Simulation summary

- trigonal GeSi3Sn2 (P3m1): r2SCAN meta-GGA (remark: without LO-TO splitting) ω_max(Γ) 460 cm⁻¹
- tetragonal Al3Rh4Ti (P4/mmm): PET-OMat-S (machine-learned potential) (remark: without LO-TO splitting) ω_max(Γ) 369 cm⁻¹
- rhombohedral AlAs2Ga (R3m): HSE12s (remark: without LO-TO splitting) ω_max(Γ) 384 cm⁻¹
- NbRu2 (I4/mmm): PET-OMat-S (machine-learned potential) (remark: without LO-TO splitting) ω_max(Γ) 238 cm⁻¹
- hexagonal AgC2Pd (P63/mmc): DFT (PBEsol) (remark: without LO-TO splitting) ω_max(Γ) 674 cm⁻¹
- tetragonal Pt4Sn (I4/m): HSE06 hybrid DFT (remark: without LO-TO splitting) ω_max(Γ) 158 cm⁻¹
- Na2PbGeSe4 (Cm), +2.25% biaxial strain in the (010) plane, other dimensions held: SevenNet-l3i5 (machine-learned potential) (remark: without LO-TO splitting) ω_max(Γ) 256 cm⁻¹
- tetragonal Al5CoTi (P4/mmm): DFT (PBEsol) (remark: without LO-TO splitting) ω_max(Γ) 383 cm⁻¹
- orthorhombic Al3AsP2 (C222), at 4.5 GPa: r2SCAN meta-GGA (remark: without LO-TO splitting) ω_max(Γ) 469 cm⁻¹
- tetragonal CdN2Si (I-42d), +2.4% biaxial strain in the (001) plane: DFT (PBEsol) (remark: without LO-TO splitting) ω_max(Γ) 884 cm⁻¹
- orthorhombic In2NbRh4Ta3 (Amm2), +0.8% biaxial strain in the (010) plane: r2SCAN meta-GGA (remark: without LO-TO splitting) ω_max(Γ) 241 cm⁻¹
- hexagonal MgSiZr (P-6m2): PET-OMAD-S (machine-learned potential) (remark: doubtful: it relaxed to a cell whose proportions differ from the given one's by over 8%; without LO-TO splitting) ω_max(Γ) 423 cm⁻¹
- monoclinic CdMg2Se2Te4Zn3 (C2): DFT (PBEsol) (remark: without LO-TO splitting) ω_max(Γ) 282 cm⁻¹
- D019 Fe3Sn (P63/mmc), +0.5% uniaxial strain along [1-100]: r2SCAN meta-GGA (remark: without LO-TO splitting) ω_max(Γ) 266 cm⁻¹
- trigonal SSeTe2Zr2 (P3m1), at 0.5 GPa: HSE06+D3(BJ) (remark: without LO-TO splitting) ω_max(Γ) 309 cm⁻¹
- tetragonal BaGaRh (P4/nmm): r2SCAN meta-GGA (remark: without LO-TO splitting) ω_max(Γ) 224 cm⁻¹
- orthorhombic CaS2SeTeZn3 (Pmm2): HSE06 hybrid DFT (remark: without LO-TO splitting) ω_max(Γ) 313 cm⁻¹
- orthorhombic AlAs3Ga3P (Pmm2), +1.5% biaxial strain in the (001) plane: r2SCAN meta-GGA (remark: without LO-TO splitting) ω_max(Γ) 409 cm⁻¹
- MgZn2Sb2 (P-3m1): HSE06 hybrid DFT (remark: without LO-TO splitting) ω_max(Γ) 203 cm⁻¹
- rutile O2Pb: DFT (PBEsol) (remark: without LO-TO splitting) ω_max(Γ) 615 cm⁻¹; vs expt.: highest zone-centre phonon 653 cm⁻¹ (Raman)
- monoclinic AlGaZn2 (C2/m): DFT (PBEsol) (remark: without LO-TO splitting) ω_max(Γ) 268 cm⁻¹
- tetragonal Pb3Si5 (I-42m): HSE12 (remark: without LO-TO splitting) ω_max(Γ) 458 cm⁻¹
- FeNiSi8 (Cmmm): r2SCAN meta-GGA (remark: without LO-TO splitting) ω_max(Γ) 470 cm⁻¹
- hexagonal MoSiTa (P-62m): PET-OMAD-S (machine-learned potential) (remark: without LO-TO splitting) ω_max(Γ) 456 cm⁻¹